PBEsol run on Li2PdO2 in Immm, (010) surface, 7.6 Å film finished: valence band maximum below the vacuum level = 4.16 eV
r2SCAN run on TiTaSi4 in Amm2, (010) surface, 5.3 Å film finished: DOS near E_F (about ±0.2 eV) = 0.602 states/eV per atom
HSE06@PBE run on wurtzite GaP finished: calculated energy band gap = 2.16 eV; vs observed: GaP (P63mc): band gap = 2.19 eV (nanostructure, film, 10 K, photoluminescence excitation)
PBEsol run on HfZr in P-6m2, (11-20) surface, 6.3 Å film finished: electron work function = 3.17 eV